Calculated properties

tetragonal UNBr (uranium nitride bromide) [No. 129] by rVV10 → volume 21.3 Å³ per atom; vs experimental value: volume = 20.61 Å³/atom (diffraction)
tetragonal CuMgSTe [No. 123], P = 4.5 GPa by MS-B86bl → volume 18.8 Å³ per atom
tetragonal CaC4O4 (calcium squarate) [No. 141], under uniaxial strain of +1.6% in the [100] direction by hybrid DFT (HSE06) → volume 13.9 Å³ per atom
rhombohedral PtS6Se2Zr3 [No. 166], under uniaxial strain of -1.6% in the [0001] direction by PET-OMat-S (machine-learned potential) → volume 23.3 Å³ per atom
trigonal magnesium tantalum selenide (Mg2TaSe3) [No. 164] by DFT-LDA → volume 19.0 Å³ per atom
gray arsenic [No. 166] by r2SCAN+rVV10 → volume 21.8 Å³ per atom; vs experimental value: volume = 21.53 Å³/atom (diffraction)
trigonal Tl2Te (thallous telluride) [No. 164], +4.5% (0001) biaxial strain by DFT (PBEsol) (remark: doubtful: it relaxed to a cell whose proportions differ from the given one's by over 8%) → volume 34.3 Å³ per atom; vs experimental value: unstrained Tl2Te (C2/c): volume = 32.68 Å³/atom (293 K, diffraction)
tellurium-I by DFT (r2SCAN) → volume 36.4 Å³ per atom; vs experimental value: volume = 34.00 Å³/atom (diffraction)
tetragonal indium bismuth selenide (InBiSe2) [No. 123] by PET-OMat-S (machine-learned potential) → volume 28.1 Å³ per atom
PtPd2Cu9 [P4/mmm], -3% uniaxial strain along [100] by PET-OMat-S (machine-learned potential) → volume 12.7 Å³ per atom
tetragonal BaBiFSe2 [No. 129], under uniaxial strain of +1.5% in the [110] direction by DFT (r2SCAN) → volume 27.5 Å³ per atom
monoclinic Al3Ga4In3P4Sb6 [No. 8], P = 6 GPa by hybrid DFT (HSE06) → volume 24.8 Å³ per atom
AgCoTiO4 [Pnma] by PBE+U → volume 12.2 Å³ per atom
thoreaulite (O6SnTa2), under uniaxial strain of -2% in the [010] direction by PET-OMAD-S+D3(BJ) (machine-learned potential) → volume 12.5 Å³ per atom; vs experimental value: unstrained O6SnTa2 (Cc): volume = 12.85 Å³/atom (diffraction)
orthorhombic cesium rubidium nickel chloride (CsRbNiCl5) [No. 44] by DFT (r2SCAN) → volume 31.3 Å³ per atom
tetragonal LaMnNP [No. 129], ferromagnetic (001) sheets with alternating magnetization by DFT (r2SCAN) → volume 14.9 Å³ per atom